Calculated properties

Formula, Symmetry, Case, experimental value, Theory, Remark, Calculated band-gap energy [eV]
triclinic magnesium pyrovanadate, P-1, [100] axis strained uniaxially by +0.8%, -, HISS, -, 5.00
hexagonal NiGaO₃, P6₃/mmc, (11-20) in-plane biaxial strain of -1%, -, HSEsol, doubtful, 1.11
Al2Ga2SbAs3, Pmm2, +1.5% biaxial strain in the (001) plane, -, DFT (LDA), -, 0.50
hexagonal Hf₄InB₂P, P-6m2, same cell size and shape as Nb₄InB₂P, -, DFT (r2SCAN), -, 0.00
orthorhombic Cd₃S₂Se, Immm, -, -, DFT (r2SCAN), -, 0.29
orthorhombic In₄GaAs₅, Imm2, -, "In0.8Ga0.2As (alloy, zinc blende, F-43m): band gap 0.51 eV (film, 300 K, photoluminescence)", hybrid DFT (HSE06), -, 0.43
Fe2Pd3Zn, P4/mmm, -, -, DFT (LDA), -, 0.00
rhombohedral Li₄ZnAs₂, R-3m, -, -, hybrid DFT (HSE06), -, 1.35
trigonal In₅AlAs₆, P3m1, "-2.25% [1-100] uniaxial strain, lateral dimensions fixed", -, r2SCAN+SOC, -, 0.34
Ba2Lu2O5, P4/mmm, at 4 GPa, -, DSH+SOC, -, 4.75
tetragonal tin selenide, I4/m, -, "SnSe (orthorhombic distorted rock salt): band gap 0.9 eV (300 K, indirect)", HLE16, -, 1.62
AgYAl, P63/mmc, on the lattice of MgYAl, -, DFT (PBEsol), -, 0.00
tetragonal YFe₂GeSi, I4mm, (001) in-plane biaxial strain of -0.75%, -, hybrid DFT (HSE06), -, 0.00
tetragonal Cs₂Rb₂OIBr, I4mm, -, -, DFT (r2SCAN), -, 1.50
ScVB4, P6/mmm, -, -, WC, -, 0.00
GaAl6P4As3, R3m, -, -, N12-SX, -, 2.17